Calculated properties

r2SCAN gives RhAgNiAl5 [P3m1] (at 4 GPa) a unit-cell edge length a of 4.158 angstrom, a length of lattice vector c of 7.827 angstrom, a ρ of 5.729 g/cm^3, a mean nearest-neighbour (NN) spacing of 2.471 angstrom, a smallest first-neighbour distance of nickel of 2.502 angstrom and a maximum distance from Ni to its first-shell neighbors of 3.090 angstrom.

r2SCAN gives LaAlSiO5 [C2/c, #15] a unit-cell edge length a of 6.594 angstrom, a cell parameter along the b axis of 8.784 angstrom, a length of lattice vector c of 6.771 angstrom, a ρ of 4.967 g/cm^3, a mean nearest-neighbour (NN) spacing of 1.762 angstrom and a conventional unit cell angle β of 110.9 deg.

PBEsol predicts that MnAu6Zn [C2/m, #12] has a unit-cell edge length a of 9.074 angstrom, a cell parameter along the b axis of 4.018 angstrom, a length of lattice vector c of 7.880 angstrom, a ρ of 16.65 g/cm^3, a mean nearest-neighbour (NN) spacing of 2.794 angstrom and a conventional unit cell angle β of 115.3 deg.

HSE06 predicts that SnGeSc4Se8 [R3m, #160] has a unit-cell edge length a of 7.885 angstrom, a length of lattice vector c of 20.85 angstrom, a ρ of 4.450 g/cm^3 and a mean nearest-neighbour (NN) spacing of 2.626 angstrom.

r2SCAN gives Y6ScInN8 [P2/m, #10] (under uniaxial strain of -1.6% in the [100] direction) a unit-cell edge length a of 5.833 angstrom, a cell parameter along the b axis of 3.430 angstrom, a length of lattice vector c of 11.27 angstrom, a ρ of 6.017 g/cm^3, a mean nearest-neighbour (NN) spacing of 2.377 angstrom and a smallest first-neighbour distance of scandium of 2.314 angstrom.

r2SCAN gives lead orthosilicate [Pnma, #62] (under 2.5 GPa) a unit-cell edge length a of 7.298 angstrom, a cell parameter along the b axis of 5.504 angstrom, a length of lattice vector c of 10.20 angstrom, a ρ of 8.209 g/cm^3, a mean nearest-neighbour (NN) spacing of 1.831 angstrom and a smallest first-neighbour distance of oxygen of 1.624 angstrom. As measured, Pb2SiO4 (P2/m) at ambient pressure has a density of 7600 kg/m³.

r2SCAN gives HfWO5 [Pm, #6] a unit-cell edge length a of 6.404 angstrom, a cell parameter along the b axis of 3.775 angstrom, a length of lattice vector c of 7.418 angstrom, a ρ of 8.193 g/cm^3, a mean nearest-neighbour (NN) spacing of 1.892 angstrom and a conventional unit cell angle β of 91.50 deg.

r2SCAN+D3(BJ) gives Zr4S2Se5Te [P3m1, #156] ((0001) biaxial strain, ε = -0.5%) a unit-cell edge length a of 3.756 angstrom, a length of lattice vector c of 24.78 angstrom, a ρ of 5.218 g/cm^3, a mean nearest-neighbour (NN) spacing of 2.660 angstrom, a smallest first-neighbour distance of tellurium of 2.895 angstrom and a maximum distance from Te to its first-shell neighbors of 2.895 angstrom.

PBEsol predicts that cubic perovskite cesium lead tribromide has a unit-cell edge length a of 5.868 angstrom, a ρ of 4.766 g/cm^3 and a mean nearest-neighbour (NN) spacing of 3.177 angstrom. In experiments on CsPbBr3 (Pm-3m), a = 5.874 Å (perovskite, high-temperature form). In experiments on CsPbBr3 (orthorhombic, Pnma), the density is 4.87 g/cm³ (300 K).

r2SCAN gives Pt3Te2 [R32, #155] a unit-cell edge length a of 6.755 angstrom, a length of lattice vector c of 8.078 angstrom, a ρ of 13.12 g/cm^3, a mean nearest-neighbour (NN) spacing of 2.657 angstrom, a smallest first-neighbour distance of tellurium of 2.657 angstrom and a maximum distance from Te to its first-shell neighbors of 2.722 angstrom.

HSE06 gives Nb2MoO8 [Cmm2] (+1% biaxial strain in the (001) plane) a unit-cell edge length a of 3.796 angstrom, a cell parameter along the b axis of 20.69 angstrom, a length of lattice vector c of 3.935 angstrom, a ρ of 4.403 g/cm^3, a mean nearest-neighbour (NN) spacing of 1.835 angstrom and a smallest first-neighbour distance of oxygen of 1.692 angstrom.

r2SCAN predicts that TaTiNbMo3 [P2/m, #10] has a unit-cell edge length a of 6.465 angstrom, a cell parameter along the b axis of 3.197 angstrom, a length of lattice vector c of 10.04 angstrom, a ρ of 10.24 g/cm^3, a mean nearest-neighbour (NN) spacing of 2.730 angstrom and a conventional unit cell angle β of 107.6 deg.

PBEsol gives LuNi5 [P6/mmm, #191] (under uniaxial strain of +1% in the [0001] direction) a unit-cell edge length a of 4.748 angstrom, a length of lattice vector c of 3.935 angstrom, a ρ of 10.12 g/cm^3, a mean nearest-neighbour (NN) spacing of 2.443 angstrom, a smallest first-neighbour distance of lutetium of 2.741 angstrom and a maximum distance from Lu to its first-shell neighbors of 3.083 angstrom. When unstrained LuNi5 (P6/mmm) is measured, a = 4.832 Å.

HSE06 predicts that Sr3PbH2 [Cmcm] has a unit-cell edge length a of 9.589 angstrom, a cell parameter along the b axis of 12.38 angstrom, a length of lattice vector c of 5.575 angstrom, a ρ of 4.738 g/cm^3 and a mean nearest-neighbour (NN) spacing of 2.610 angstrom.

PBEsol gives USSe [Pnma, #62] (under uniaxial strain of +0.5% in the [100] direction) a unit-cell edge length a of 7.208 angstrom, a cell parameter along the b axis of 3.992 angstrom, a length of lattice vector c of 8.526 angstrom, a ρ of 9.450 g/cm^3, a mean nearest-neighbour (NN) spacing of 2.781 angstrom and a smallest first-neighbour distance of selenium of 2.977 angstrom.

HSE06 predicts that 87R-SiC [R3m] (+2.4% biaxial strain in the (0001) plane) has a unit-cell edge length a of 3.147 angstrom, a length of lattice vector c of 217.7 angstrom, a ρ of 3.102 g/cm^3, a mean nearest-neighbour (NN) spacing of 1.891 angstrom, a smallest first-neighbour distance of silicon of 1.888 angstrom and a maximum distance from Si to its first-shell neighbors of 1.919 angstrom. In experiments on unstrained SiC (6H, P63mc), the density is 3210 kg/m³ (300 K). In experiments on unstrained SiC (84R, R3m), a = 3.073, c = 211.12 Å.